Computed values

We ran DFT-r2SCAN on double perovskite La2ZnTiO6(11-3) and found that its surface energy per unit area is 1.12 J/m².

Measurements on Ca3SiO4Cl2 (P21/c) find a volume of 17.10 Å³/atom (diffraction). When Ca3SiO4Cl2 (space group P21/c) is calculated with DFT-r2SCAN, the V/N is 17.2 Å3/atom.

When CuIn3Sb2Te2 (space group P-4m2, no. 115) is calculated with DFT-HSE06, the calculated direct band gap is 0.49 eV and the calculated band gap with SOC is 0.25 eV.

When a germanium antisite on the arsenic site (GeAs) in Cd2Ge2AsP3 (space group C2, no. 5) is calculated with the study of a defect (r2SCAN, against HSE06's band edges), the defect formation energy at mid-gap under the most favorable growth conditions is 0.83 eV and the defect formation energy at mid-gap on the lowest-energy site under the most favorable growth conditions is 0.83 eV.

We ran HSE06+D3 on SiF4 (space group I-43m) and found that its calculated bandgap energy is 10.31 eV.

When Pd7InSi2 (space group I4/mmm) (compare: mixture) is calculated with DFT-PBEsol, the GGA-PBEsol atomic volume is 15.26 Å3/atom and the PBEsol formation energy is -0.649 eV atom⁻¹.

When rock-salt VC(100) (sites: 1) is calculated with RPA, on RPBE's structures, the hydrogen adsorption energy in the random phase approximation is 0.37 eV.

We ran DFT-r2SCAN on Zr6O2N(2-1-11) (space group P-31m, no. 162) and found that its work function Φ is 3.57 eV.

We ran r2SCAN+rVV10 on Sc4Sb3Se (space group Cmmm, no. 65) (remark: 100% if the elements aren't told apart) and found that its relative area of the most exposed facet family in the Wulff construction is 68 %.

We ran DFT-r2SCAN on Al17O21N3(010) (space group P1, no. 1) and found that its surface energy per unit area is 1.70 J/m².

When ErNi4B (space group P6/mmm, no. 191) is calculated with DFT-r2SCAN (remark: 4f levels left out), the calculated bandgap energy is 0.00 eV.

When NbPd2Zn(001) (space group P4/mmm, no. 123) is calculated with RPBE, the C adsorption energy (RPBE) is 2.938 eV, the CH3 adsorption energy (RPBE) is 1.14 eV and the E_ads(C) − E_ads(CH3) (RPBE) is 1.80 eV.

When Gd2Ge2O7 (space group P1) is calculated with DFT-HSE06, the calculated bandgap energy is 5.21 eV.

When Sb5Se5S2(10-1) (space group C2/m, no. 12) is calculated with DFT-r2SCAN, the surface energy per unit area is 0.06 J/m².

We ran the study of adsorption in HSE06+D4 (starting from r2SCAN's structures) on Hf3N2(001) (space group Immm, no. 71) and found that its energy change on oxygen adsorption using the HSE06 hybrid functional with Grimme's D4 dispersion is -2.90 eV.

We ran DFT-r2SCAN on antiperovskite Sr3SnO(110) and found that its VBM depth below vacuum is 1.78 eV.